Simulation summary

BaMnZnF6 in P312 by HSE -> computed VBM–CBM gap 4.7 eV
Pb2ScBiO6 in R-3 by mBJ (remark: doubtful) -> directionally averaged hole effective mass (harmonic mean) 1.367 m₀
TaNb3As2N2 in Cm, at p = 1.5 GPa by PET-OMat-S (machine-learned potential) -> cell volume per atom 14 A^3/atom
Au7Ni2In2 in Immm by GGA-PBEsol -> computed VBM–CBM gap 0.0 eV
Pb4Zn4Se7Te in P3m1 by BLYP -> directionally averaged hole effective mass (harmonic mean) 1.235 m₀
Cr3Si-type Mo3Pt by HSE -> cell volume per atom 15 A^3/atom [lab value: volume 15.50 Å³/atom (diffraction)]
HgPbTe2 in P63mc by WC -> electron effective mass 0.11 m₀
Sc6Ga2N in Fm-3m by GGA-PBEsol -> bulk elastic modulus 86 GPa
SrCaB4C4 in P4/mcc by r²SCAN -> cell volume per atom 11 A^3/atom
TiO in P-62m, -1.5% biaxial strain in the (0001) plane by GFN1-xTB (tight binding) -> cell volume per atom 10 A^3/atom [lab value: unstrained TiO (Fm-3m): volume 9.11 Å³/atom (diffraction)]
V3Rh2Pt in P4/mmm by HSE (remark: without LO-TO splitting) -> top zone-centre optical mode 293 cm⁻¹
Nb3TaVN5 in Cm, -1% (001) biaxial strain by r²SCAN (remark: doubtful: the average over energy may be far from the value at the Fermi level itself, and can even change the other way) -> density of states N(E) averaged over approximately E_F ± 0.2 eV 0.104 states/eV per atom
Ni3Sn-type Ni3In by r²SCAN -> S-wave velocity of the polycrystalline material 2.579 km/s, Debye temperature from elastic constants 369.4 K [lab value: Debye temperature 297 K (single crystal, calorimetric, low-temperature specific heat)]
Sn6Ge5Si in P3m1 by SevenNet-l3i5 (machine-learned potential) -> lowest zone-centre optic mode frequency (negative when imaginary) 23.41 cm⁻¹
Ti2Sn2S7Se in P3m1 by PET-OMAD-S+D3(BJ) (machine-learned potential) (remark: without LO-TO splitting) -> top zone-centre optical mode 371 cm⁻¹
fct CoPt, uniaxially strained by -0.5% along [001] by PET-OMat-S (machine-learned potential) -> ΔE vs. the undeformed cell 0.177 meV per atom, uniaxial stress (tension positive) -0.835 GPa
Ru7Ga3 in C2/m by r²SCAN -> ΔH_f 0.0 eV/atom
SrZrTeO6 in P312, at p = 6 GPa by HSE -> cell volume per atom 14 A^3/atom
MgCdZn4Te6 in P3m1 by GW (G₀W₀@r2SCAN) -> computed VBM–CBM gap 2.1 eV
Ca5Te4Se in C2/m by SevenNet-l3i5 (machine-learned potential) (remark: without LO-TO splitting) -> top zone-centre optical mode 190 cm⁻¹
Mn3Ge in Pm-3m, uniaxially strained by -3% along [001] by r²SCAN -> net magnetic moment μ 2.3 Bohr magnetons per atom [lab value: unstrained Mn3Ge (D0_22, I4/mmm): saturation moment per atom 0.23 μB (298 K, composition Mn3.4Ge)]
Ir3AgCu4 in Cm, (001) biaxial strain, ε_∥ = +1%, ε_⊥ = 0 by GAM -> density of states N(E) averaged over approximately E_F ± 0.2 eV 1.108 states/eV per atom
Zr3TiS2Se6 in C2/m by r2SCAN+D3(BJ) -> ΔH_f -1.6 eV/atom
AuIn3Sb2Te2 in P-4m2 by r²SCAN -> cell volume per atom 34 A^3/atom
W2VSe4Te2 in P3m1, -1% (0001) biaxial strain by r2SCAN+D3(BJ) -> density of states N(E) averaged over approximately E_F ± 0.2 eV 0.093 states/eV per atom, maximum local spin moment 1.130 μ_B
TiNi4Pt5 in P4/mmm by GGA-PBEsol -> computed VBM–CBM gap 0.0 eV
C5H12O4 in I-4, at p = 6 GPa by LDA -> electron effective mass 0.81 m₀
Pb3Te2Br2 in C2/m, -0.75% (001) biaxial strain by r²SCAN -> energy at which optical absorption first reaches 10 per micrometre 2.049 eV, R at 589 nm 39.52 %, optical constant n at 589 nm 4.308, optical extinction coefficient at a wavelength of 589 nm 0.562, optical constant n at 193 nm 0.908, optical extinction coefficient at a wavelength of 193 nm 1.219
Sc4CSeS2 in Cmme by LDA (remark: doubtful: it includes the strain energy of another functional's geometry) -> energy relative to the I4/mmm ordering 14.92 meV per atom
Mg4Pt3Hg in P4/mmm by r2SCAN-L (remark: doubtful: it includes the strain energy of another functional's geometry) -> ΔH_f -0.7 eV/atom
IrPdNi4Ge4Si2 in I4mm, +1.6% biaxial strain in the (100) plane by HSE -> computed VBM–CBM gap 0.0 eV
UFe4C4 in I4/m by optB88-vdW (remark: doubtful: it includes the strain energy of another functional's geometry) -> ΔH_f -0.1 eV/atom